Q: What does r²SCAN+D4 give for the (100) surface of InAl5As6 (C2) (18.3 Å film)?
A: The calculated band gap is 1.33 eV.

Task: estimate the N12 result for the Bi(Sb) defect (next to 2 Mo, 3 Sb and 1 V) in VMoSb₄ (Cm, no. 8) (1 out of 24).
Answer: substitution energy 0.84 eV

Task: estimate the DFT (r2SCAN) result for a film, in (010) orientation, of Co₂Pt₂NiAl (film thickness ~7 Å, plane indexed on the ordered lattice).
Answer: magnetic moment 0.79 μB per atom

Task: estimate the DFT (PBEsol) result for L10 PtMn.
Answer: largest spin moment on one atom 3.494 μB
When it is measured, the ordered moment is 4.3 μB (powder, for Mn, 295 K, neutron diffraction).

Task: estimate the hybrid DFT (HSE06) result for the SrGaP (001) surface (Pnma, no. 62) (t_film = 8.7 Å).
Answer: calculated band gap 0.00 eV

Task: estimate the EAM (force field) result for the (001) surface of Ti2Fe (I4/mmm) (9.4 Å film).
Answer: surface energy 1.68 J/m²

Q: What does hybrid DFT (HSE06) give for Sc₂Zr₂Se₃S₃ (Pm, no. 6)?
A: The density of states within about 0.4 eV of the Fermi level is 0.217 states/eV per atom and the energy of mixing from ScZrSe3 and ScZrS3 in the P-6c2 structure is 3.878 meV/atom.

Task: estimate the HSE12 result for the BaAu₂ (110) surface (I4₁/amd, no. 141) (t_film = 9.4 Å).
Answer: work function 2.58 eV

Task: estimate the DFT-LDA result for the Cd₅S₄Se (100) surface (I4̄, no. 82) (t_film = 9.3 Å) (remark: doubtful: it includes the strain energy of another functional's geometry).
Answer: surface energy 0.86 J/m²

Task: estimate the DFT-LDA result for the Li(Zn) defect (site 3 of 3) in Mg₃Cd₂Zn₃O₈ (Pm, no. 6) (1 out of 6) (remark: doubtful: it includes the strain energy of another functional's geometry).
Answer: substitution energy 1.17 eV

Q: What does hybrid DFT (HSE06) give for the Al(Si) defect (site 1 of 2) in keatite (silicon dioxide) (1 out of 12) (remark: doubtful: it includes the strain energy of another functional's geometry)?
A: The substitution energy is 3.42 eV.

Task: estimate the hybrid DFT (HSE06) result for the Si(S) defect (site 3 of 3) in enargite-type Cu₃SbS₄ (1 out of 16).
Answer: density of states within about 0.4 eV of the Fermi level 0.131 states/eV per atom

Task: estimate the hybrid DFT (HSE06) result for Cs₈SeCl₅Br₂ (P2/m, no. 10) (pair in the far arrangement).
Answer: shortest distance between the two Se atoms 8.670 Å

Q: What does hybrid DFT (HSE06) give for the Pt₅PdZn₄ (110) surface (P4/mmm, no. 123) (t_film = 7.9 Å) (remark: doubtful: it includes the strain energy of another functional's geometry)?
A: The surface energy is 1.68 J/m².

Q: What does optB88-vdW give for the MgVRu₂ (110) surface (P4/mmm, no. 123) (t_film = 8.4 Å) (remark: doubtful: it includes the strain energy of another functional's geometry)?
A: The surface energy is 2.42 J/m².

Task: estimate the DFT (r2SCAN) result for the B(C) defect in Hf₂CN (R3m, no. 160) (1 out of 7).
Answer: substitution energy 1.55 eV